Simulation summary

ZrSnO4(001) (I41/amd), d_slab = 5.2 Å / LAK / E_vac − EF 6.43 eV
Ga5AlN6 (P31m), (10-10) surface, 4.8 Å film / PET-OMat-S (machine-learned potential) / surface energy 1.75 J/m^2
RbBSe3(001) (P21/c), d_slab = 5.9 Å / HSE06@PBE / E_vac − E_VBM 5.23 eV
Cu2Sb-type MnAlGe(001) (P4/nmm), d_slab = 5.8 Å / PBE / E_vac − EF 4.66 eV
SiSn(100) (Pmma), 8.3 Å thick hydrogen-passivated film / HSE06 / calculated minimum direct energy gap 1.720 eV
Ba2AlAs(010) (Amm2), d_slab = 5.1 Å / PBE / average nearest-neighbour interatomic distance 2.951 Å / slab thickness between the outermost nuclei 3.655 Å / shortest interatomic distance d_min 2.614 Å
PbCd4Se5 (Imm2), (100) surface, 8.9 Å film / PBE / E_vac − E_VBM 5.18 eV
half-Heusler ScPdSb(110) (F-43m), d_slab = 4.4 Å / HSE06 / calculated band gap Eg 0.87 eV [lab value: bulk ScPdSb (F-43m): band gap 0.23 eV]